{"compound": "AlB2-type yttrium diboride", "space_group": "P6/mmm, No. 191", "method": "rev-vdW-DF2", "mean atomic volume [Å3/atom]": 12.0, "observed": "volume = 12.12 Å³/atom (diffraction)"}
{"compound": "Sn2Ge4Se3Te3", "space_group": "Cm, No. 8", "system": "(010)-oriented surface, 6.3 Å thick film", "method": "HSE06@PBE", "computed smallest direct gap [eV]": 1.175}